We ran r²SCAN+rVV10 on TlAuF4 [I4/mcm, tetragonal] and found that its bulk modulus K is 30 GPa.
When K2BiScTe4 [R-3m, rhombohedral] is calculated with HSE06, the computed VBM–CBM gap is 1.9 eV.
When Cs2AgBiCl6 double perovskite [Fm-3m] is calculated with HSE06, the volume per atom is 32 Å3/atom. As measured, it has a volume of 31.43 Å³/atom (293 K, diffraction).
When MgF2 [I4/mmm, tetragonal] is calculated with HSE06, the computed VBM–CBM gap is 8.7 eV. Measurements on MgF2 (P42/mnm) find a band gap of 12.4 eV (reflectance).
When MgMn5As4 [Ima2, orthorhombic] is calculated with r²SCAN, the enthalpy of formation is -0.5 eV atom⁻¹.
When Cs2CdIBr3 [Cc, monoclinic] is calculated with r²SCAN, the total magnetic moment per atom is 0.0 μ_B/atom.
We ran r²SCAN+rVV10 on Pb2CuF6 [P21/c, monoclinic] and found that its density ρ is 8.02 g/cm^3, its signed distance to the hull of all other phases (positive above) is -23 meV/atom and its cohesive energy (E_coh) is 4.11 eV atom⁻¹.
When Cs3Na3Sb2 [P-4m2, tetragonal] is calculated with r²SCAN+rVV10, the volume per atom is 36 Å3/atom.
We ran RPBE against the same mixture on LuAlO3 [R-3, rhombohedral] (compare: mixture) and found that its E_RPBE(compound) − E_RPBE(competing-phase mixture) is 23 meV/atom.
We ran r²SCAN on MnPS4 [I-4, tetragonal] and found that its density ρ is 2.59 g/cm^3, its signed distance to the hull of all other phases (positive above) is 100 meV/atom and its cohesive energy (E_coh) is 3.53 eV atom⁻¹.
We ran HSE06 on NaLu2AuO4 [P-3m1, trigonal] and found that its computed VBM–CBM gap is 3.7 eV.
When CuZnBS3 [Cc] is calculated with HSE06, the computed smallest direct band-gap energy Eg,dir is 3.52 eV.